Crystal & Symmetry & System & experiment & Method & Remark & Formation energy [eV per atom] \\
\hline
In₂AlGaSb₄ & I-4, #82 & - & - & PET-OMAD-S (machine-learned potential) & - & -0.09 \\
Ga₂AsI & Cm, #8 & 2D form, layer count 1 & - & r²SCAN+D3(BJ) & - & -0.20 \\
antifluorite disodium oxide & - & - & formation enthalpy -418 kJ/mol (298 K, NIST-JANAF thermochemical tables) & DFT-PBE & - & -1.26 \\
AgTe3 & Im-3m & - & - & DFT-r2SCAN & doubtful: it includes the strain energy of another functional's geometry & -0.03 \\
Sn₄Si₃Ge₅ & Cm, #8 & - & - & DFT-PBEsol & - & 0.08 \\
In2Ga3AlAsP5 & P1 & - & - & PBE+D3 & doubtful: it includes the strain energy of another functional's geometry & -0.39 \\
GaBP₂ & R3m, #160 & - & - & MACE-MPA-0 (machine-learned potential) & - & -0.12 \\
K₂Se₃ (dipotassium triselenide) & Cmc2₁, #36 & - & - & DFT (LDA) & - & -0.83 \\